First-principles data

At the PET-OMat-S (machine-learned potential) level, Ag$_6$CdAl (P4/mmm, #123) shows a cell volume per atom of 18 Å^3/atom.

According to HISS, Hf$_3$Zr$_2$WN$_6$ (P3m1, #156) has a cell volume per atom of 11 Å^3/atom.

According to AK13, Cs$_2$Ba$_2$STe$_2$ (C2/m, #12) (using the Cs$_2$Pb$_2$STe$_2$ cell parameters) (remark: doubtful) has a hole effective mass m$_h$* harmonically averaged over directions of 2.751 m₀.

According to rVV10, C$_7$H$_6$N$_4$S (P$\bar{1}$, #2) (external pressure of 0.5 GPa) has a lowest q = 0 optical phonon frequency ν$_{opt}$ (minus sign if imaginary) of 55.69 cm^-1.

According to HSE06, La3Pt2CuIn3 (P-62m) (+4.5% shear strain between [0001] and [1-100]) has a calculated energy gap of 0.0 eV.

According to OFR2, ZrRhPdCo (Pmmm, #47) has a calculated energy gap of 0.0 eV.

At the r2SCAN level, AgCuAu2Sn2 (Immm) (+1% uniaxial strain along [100]) shows a length of lattice vector a of 4.074 Å, a unit-cell parameter b of 4.206 Å, a unit-cell parameter c of 13.50 Å, a theoretical density of 11.53 g/cm^3, an average nearest-neighbour interatomic distance of 2.749 Å and a distance from copper to the closest atom in its first coordination shell of 2.748 Å.

At the GFN1-xTB (tight binding) level, 3R-WS2 (R3m) (+4.5% shear strain between [1-100] and [11-20]) (remark: doubtful) shows a m$_e$* of 0.91 m₀.

According to LDA, MnCdZn$_2$ (I4/mmm, #139) has a magnetic moment per atom of 0.0 μ_B/atom.

At the optPBE-vdW level, Cd$_5$Zn$_2$S$_6$Se (R3m, #160) shows a calculated energy gap of 1.1 eV.

According to rVV10, BiOF (R$\bar{3}$m, #166) has a cell volume per atom of 16 Å^3/atom. Experiment gives BiOF (P4/nmm) a volume of 14.66 Å³/atom (diffraction).

At the HSE06 level, CoPtNi$_3$Al$_3$ (Amm2, #38) (ε$_{biax}$ = +0.5% in the (010) plane) shows a calculated energy gap of 0.0 eV.

According to PBEsol, SrRhAs (P2$_1$3, #198) has a cell volume per atom of 23 Å^3/atom.

At the PET-OMat-S (machine-learned potential) level, FeN (I4/mmm, #139) shows a cell volume per atom of 8 Å^3/atom. Experimentally, FeN (F-43m) has a volume of 9.99 Å³/atom (diffraction).

According to rVV10, C$_4$H$_5$Br$_3$O$_3$ (P$\bar{1}$, #2) (external pressure of 6 GPa) has a m$_e$* of 1.09 m₀.

According to r2SCAN, Bi$_2$AlS$_4$I (C2/m, #12) (+2% biaxial strain parallel to (001), zero out-of-plane strain) has a median ħω of optical transitions of 4.225 eV, a strain energy E$_s$ of 6.069 meV per atom and a mean in-plane stress (negative in compression) of 1.824 GPa.

At the PBEsol level, Fr$_2$NaLiTe$_2$ (P$\bar{4}$m2, #115) shows a Debye temperature from elastic constants of 122.7 K.

According to RPA@r2SCAN, WCu$_3$ (Immm, #71) has an enthalpy of formation of 0.5 eV atom⁻¹.

At the HSEsol level, AuTlI4 (C2/m) (at 1 GPa) shows a photon energy at which the absorption coefficient reaches 10 μm⁻¹ of 1.513 eV, an optical reflectivity at a wavelength of 589 nm of 36.12 %, an optical constant n at 589 nm of 2.494, an extinction coefficient at 589 nm of 1.846, an optical constant n at 193 nm of 1.536 and an extinction coefficient at 193 nm of 1.709.

According to TASK, TiNi2Si6 (P-3m1) (-3% biaxial strain in the (0001) plane) has a density of states within about 0.2 eV of the Fermi energy of 0.291 states/eV per atom.

At the PBEsol level, Mg$_3$TaAu$_4$ (P4/mmm, #123) shows an elastic constant C$_{33}$ of 130.0 GPa, an elastic constant C$_{44}$ of 76.69 GPa, an isotropic Poisson ratio (VRH) of 0.334, a speed of sound (longitudinal, polycrystalline) of 3.683 km/s, a speed of sound (shear waves, polycrystal) of 1.839 km/s and a Debye temperature from elastic constants of 238.3 K.

At the r2SCAN level, Na$_3$Mn$_2$BiO$_6$ (C2/m, #12) (external pressure of 5 GPa) shows a maximum local spin moment of 3.643 μB.

According to PBEsol, NaBiS2 (Cm) has an energy measured from that of the R3m ordering with an unlike-pair fraction of 40% of 76.24 meV per atom.

According to HISS+SOC, ScHfGa$_4$ (F$\bar{4}$3m, #216) has a density of states within about 0.2 eV of the Fermi energy of 0.265 states/eV per atom.

At the SevenNet-l3i5 (machine-learned potential) level, CoTiCl6 (R-3) shows an enthalpy of formation of -1.1 eV atom⁻¹.

According to PBEsol, Ga$_6$AlAs$_6$Sb (R3m, #160) has an enthalpy of formation of -0.3 eV atom⁻¹.

According to vdW-DF-C09, Ge$_6$H$_{22}$N$_2$O$_6$P$_2$ (P2$_1$/c, #14) has a calculated minimum direct band gap of 3.864 eV.

At the LDA level, Cr$_2$Pd$_3$Pt$_5$ (Pm, #6) (spin-polarized, FM) shows a magnetic moment per atom of 0.4 μ_B/atom.

According to PET-OMat-S (machine-learned potential), Hf7AlC2N2 (Pmm2) (at 8 GPa) has a cell volume per atom of 15 Å^3/atom.

According to PET-OMAD-S (machine-learned potential), Y8Te3 (C2/m) (+2% biaxial strain in the (100) plane, other dimensions held) has a strain energy E$_s$ of 8.538 meV per atom and a mean in-plane stress (negative in compression) of 2.285 GPa.

According to rVV10, Xe (Im$\bar{3}$m, #229) has a cell volume per atom of 56 Å^3/atom.

According to HSE06, WInO$_4$ (P$\bar{3}$m1, #164) has a calculated minimum direct band gap of 5.232 eV.